Benchmark for Hf2GaSb3 (P-4m2)

Lattice constant c. Calculations give 8.583 Å with GGA-PBEsol and 8.677 Å with r²SCAN. Measurements give 8.627 Å (X-ray powder diffraction).

Lattice constant a. Calculations give 3.908 Å with r²SCAN and 3.878 Å with GGA-PBEsol. Experiment gives 3.898 Å (X-ray powder diffraction).